{"formula": "CaLaGa4 intermetallic", "sg": "Imm2", "xc": "HSE06", "calculated band gap Eg [eV]": 0.0}
{"formula": "silver tantalum selenide AgTaSe3", "sg": "Cmcm", "xc": "r2SCAN", "calculated band gap Eg [eV]": 0.0}
{"formula": "SnPb3STe3", "sg": "R3m", "case": "+2% uniaxial strain along [0001]", "xc": "TPSSh", "calculated band gap Eg [eV]": 0.8}
{"formula": "Ti3CoIr2Al6 intermetallic", "sg": "Cmmm", "xc": "SCAN", "calculated band gap Eg [eV]": 0.0}
{"formula": "double perovskite La2MgGeO6", "xc": "GW (G0W0@HSE06)", "calculated band gap Eg [eV]": 6.9}
{"formula": "Ti3Ag2Ga", "sg": "P4/mmm", "xc": "HSE06", "calculated band gap Eg [eV]": 0.0}
{"formula": "nickel arsenide Ni2As", "sg": "Fm-3m", "xc": "HSE12", "calculated band gap Eg [eV]": 0.0}
{"formula": "ZnBiAsSe", "sg": "R3m", "xc": "DD-PBE0", "calculated band gap Eg [eV]": 0.5}
{"formula": "zinc sulfide (ZnS)", "sg": "P6_3mc", "case": "+1% uniaxial strain along [1-100], other dimensions held", "xc": "HSE06", "calculated band gap Eg [eV]": 3.2, "experiment": "unstrained ZnS (sphalerite, F-43m): band gap = 3.6 eV (at Γ)"}
{"formula": "ordered BeSe0.4Te0.6", "sg": "I-4m2", "case": "at 12 GPa", "xc": "PBEsol", "calculated band gap Eg [eV]": 1.3}
{"formula": "aluminum vanadate (AlVO4)", "sg": "F-43m", "case": "at 1.5 GPa", "xc": "HSE06", "calculated band gap Eg [eV]": 5.1}
{"formula": "indium arsenate (InAsO4)", "sg": "I-4", "xc": "HSE06", "calculated band gap Eg [eV]": 4.7}
{"formula": "calcium copper arsenide CaCuAs", "sg": "P4/nmm", "xc": "HSE06", "calculated band gap Eg [eV]": 0.4}
{"formula": "LiGePSe", "sg": "R3m", "xc": "HSE06", "calculated band gap Eg [eV]": 0.8}
{"formula": "HfSn2O6", "sg": "P-31m", "xc": "LDA", "calculated band gap Eg [eV]": 3.0}
{"formula": "Ga3In3SSe5", "sg": "Cm", "case": "+1.5% biaxial strain in the (001) plane", "xc": "LDA", "calculated band gap Eg [eV]": 0.5}
{"formula": "scandium gallium aluminum nitride Sc2GaAl3N6", "sg": "P3m1", "xc": "N12", "calculated band gap Eg [eV]": 0.9}
{"formula": "PtAgCuAl intermetallic", "sg": "P4_2/mmc", "xc": "AM05+SOC", "calculated band gap Eg [eV]": 0.0}
{"formula": "Zn3Ga intermetallic", "sg": "I4/mmm", "xc": "WC", "calculated band gap Eg [eV]": 0.0}
{"formula": "rock-salt CaTe", "sg": "Fm-3m", "xc": "revM06", "calculated band gap Eg [eV]": 3.9, "experiment": "optical gap = 4.1 eV"}
{"formula": "barium magnesium oxide Ba3MgO4", "sg": "R-3c", "xc": "GW (G0W0@r²SCAN)", "calculated band gap Eg [eV]": 3.4}
{"formula": "Cd2Li2Cs2Te3Se", "sg": "C2", "xc": "PBEsol", "calculated band gap Eg [eV]": 1.5}
{"formula": "TiPdGe", "sg": "F-43m", "case": "-1.5% biaxial strain in the (110) plane", "xc": "WC", "calculated band gap Eg [eV]": 0.6}
{"formula": "Mg3BN3", "sg": "P4/mmm", "case": "-0.8% biaxial strain in the (001) plane", "xc": "MN12-SX", "calculated band gap Eg [eV]": 1.4}
{"formula": "Nb3Cu intermetallic", "sg": "Pm-3n", "xc": "r2SCAN", "calculated band gap Eg [eV]": 0.0}
{"formula": "Ba2Al3Sn", "sg": "Pmm2", "case": "on the lattice of Ba2Ga3Sn", "xc": "PBEsol", "calculated band gap Eg [eV]": 0.0}
{"formula": "sodium hydrosulfide (NaHS)", "sg": "R3m", "xc": "TPSS", "calculated band gap Eg [eV]": 3.5}
{"formula": "Ti2Zr2N3", "sg": "C2/m", "xc": "HSE06", "calculated band gap Eg [eV]": 0.0}
{"formula": "L10 PtV", "case": "+2% biaxial strain in the (001) plane", "xc": "HSE06", "calculated band gap Eg [eV]": 0.0}
{"formula": "K2Se2P2TeS", "sg": "P1", "xc": "TASK", "calculated band gap Eg [eV]": 1.9}
{"formula": "SrCu2Te2", "sg": "I4/mmm", "case": "+2.4% uniaxial strain along [100]", "xc": "HSE06", "calculated band gap Eg [eV]": 1.1}
{"formula": "scandium oxide Sc6O", "sg": "P-31m", "case": "-1.5% uniaxial strain along [0001]", "xc": "HSE06", "calculated band gap Eg [eV]": 0.0}